{"compound": "Mn3Co4Al", "space_group": "I4/mmm, #139", "system": "(101) face", "method": "r²SCAN", "surface energy [J/m2]": 2.65}
{"compound": "Mg8ZnN6", "space_group": "P6_3/mcm, #193", "method": "HSE06", "calculated VBM–CBM gap [eV]": 2.18}
{"compound": "Sr2Zn3Si", "space_group": "Fmmm, #69", "method": "r²SCAN", "V/N [Å³/atom]": 24.4}
{"compound": "Pr2SnSi2Se8", "space_group": "Cc, #9", "method": "G0W0@HSE06", "remark": "4f levels left out", "minimum direct energy gap Eg from HSE06-based G₀W₀ [eV]": 3.00, "excess of the smallest direct quasiparticle bandgap over the fundamental one in one-shot GW from HSE06 [eV]": 0.05}
{"compound": "NaCaAsO4", "space_group": "Cmcm", "method": "r²SCAN", "V/N [Å³/atom]": 13.7, "experimental value": "NaCaAsO4 (Pnma): volume 14.32 Å³/atom (173 K, diffraction)"}
{"compound": "FeIr3", "space_group": "Pm-3m, #221", "method": "r²SCAN", "magnetic moment [Bohr magnetons per atom]": 0.00}
{"compound": "Li2AgSb", "space_group": "F-43m", "method": "AFQMC on cohesion (with the RPA's size correction)", "AFQMC cohesive energy [eV/atom]": 2.78, "ratio of the correlation contribution to the total cohesive energy [%]": 54}
{"compound": "PrEuTe2", "space_group": "R-3m, #166", "method": "r2SCAN+rVV10", "V/N [Å³/atom]": 33.1}
{"compound": "Sc5Co", "space_group": "C2/m", "method": "r²SCAN", "V/N [Å³/atom]": 21.9}
{"compound": "B3 beryllium selenide", "method": "r²SCAN", "B0 [GPa]": 80, "experimental value": "bulk modulus 92.2 GPa"}
{"compound": "RbK2(CO3)F", "space_group": "C2", "method": "r²SCAN", "V/N [Å³/atom]": 16.9}
{"compound": "Ca2VO3", "space_group": "P-3m1, #164", "system": "(10-12) face", "method": "r2SCAN+U", "ionisation energy [eV]": 1.96}
{"compound": "Ta2Si (ditantalum silicide)", "space_group": "I4/mcm, #140", "system": "(310) face", "method": "r²SCAN", "surface energy [J/m2]": 3.08}
{"compound": "chalcopyrite copper gallium telluride", "method": "AFQMC on cohesion (with the RPA's size correction)", "AFQMC cohesive energy [eV/atom]": 3.21, "ratio of the correlation contribution to the total cohesive energy [%]": 52.3, "experimental value": "cohesive energy 3.239 eV per atom (heat of atomization)"}
{"compound": "Hf2CN", "space_group": "R-3m", "method": "r²SCAN", "formation energy per atom [eV/atom]": -1.56}
{"compound": "wurtzite BeO", "space_group": "P63mc", "method": "diffusion Monte Carlo on cohesion (with LDA's fixed nodes, against r2SCAN)", "change in cohesive energy on going from DFT to diffusion QMC [eV/atom]": -0.20}
{"compound": "Hf2Ni3Si", "space_group": "P6_3/mmc, #194", "method": "r²SCAN", "rigidity modulus [GPa]": 99, "modulus of elasticity [GPa]": 254}
{"compound": "BaThN2", "space_group": "P6_3/mmc, #194", "method": "r²SCAN", "magnetic moment [Bohr magnetons per atom]": 0.00}
{"compound": "CuAlSeS", "space_group": "Pmm2, #25", "method": "derived from AFQMC on cohesion (with the RPA's size correction)", "correlation component E_coh^corr of the cohesive energy [eV/atom]": 1.68}
{"compound": "Pt8In", "space_group": "I4/mmm, #139", "system": "(211) face", "method": "r²SCAN", "surface energy [J/m2]": 1.75}
{"compound": "ZnSn(BO3)2", "space_group": "R-3, #148", "system": "(10-17) face", "method": "r²SCAN", "surface energy [J/m2]": 0.96}
{"compound": "V2RuB2", "space_group": "P4/mbm, #127", "method": "r²SCAN", "calculated density [g/cc]": 7.51, "ΔE vs. competing phases [meV per atom]": 61, "cohesive energy [eV/atom]": 6.28, "DOS(EF) [per eV per atom]": 0.70}
{"compound": "Pb3Zr2TiO9", "space_group": "P3m1, #156", "method": "an optimally tuned hybrid (PBE-based, with a spin-orbit correction)", "calculated direct–fundamental bandgap difference (optimally tuned hybrid functional) [eV]": 0.00}
{"compound": "ordered Sc3.5In1.5N", "space_group": "I4/mmm, #139", "method": "HSE06", "calculated VBM–CBM gap [eV]": 0.00}